Computed values

* thorium silicide Th3Si2 (P4/mbm, no. 127): LAK volume 26.7 Å³ per atom; vs expt.: volume = 25.50 Å³/atom (diffraction)
* potassium sodium tin selenide K3NaSn3Se8 (P4/nbm, no. 125): r2SCAN0 volume 30.9 Å³ per atom
* KInSe2 (C2/c): rev-vdW-DF2 volume 31.9 Å³ per atom; vs expt.: volume = 31.17 Å³/atom (diffraction)
* Na2In2SiS6 (Cc, no. 9): DFT-PBEsol volume 24.9 Å³ per atom; vs expt.: volume = 24.43 Å³/atom (293 K, diffraction)
* potassium tetracyanocadmate (K2Cd(CN)4) (Fd-3m, no. 227): optB86b-vdW volume 23.9 Å³ per atom; vs expt.: volume = 24.06 Å³/atom (diffraction)
* barium yttrium zinc oxide BaY2ZnO5 (Pnma, no. 62): DFT-PBE volume 14.1 Å³ per atom; vs expt.: volume = 13.81 Å³/atom (diffraction)
* praseodymium hexaboride (PrB6) (Pm-3m, no. 221): vdW-DF-cx volume 10.1 Å³ per atom; vs expt.: volume = 10.00 Å³/atom (diffraction)
* B1 rubidium chloride: RPBE volume 41.3 Å³ per atom; vs expt.: volume = 35.60 Å³/atom (diffraction)
* pentatitanium trisilicide (Ti5Si3) (P63/mcm, no. 193): PBE+D3 volume 14.8 Å³ per atom; vs expt.: volume = 15.57 Å³/atom (diffraction)
* mullite-type PbAlO(BO3): optB86b-vdW volume 11.6 Å³ per atom; vs expt.: volume = 11.33 Å³/atom (diffraction)
* neodymium aluminum germanide NdAlGe (I41md, no. 109): revPBE+D3 volume 21.4 Å³ per atom
* Ca-Mg-Bi compound CaMg2Bi2 (P-3m1, no. 164): vdW-DF2 volume 32.4 Å³ per atom; vs expt.: volume = 29.76 Å³/atom (diffraction)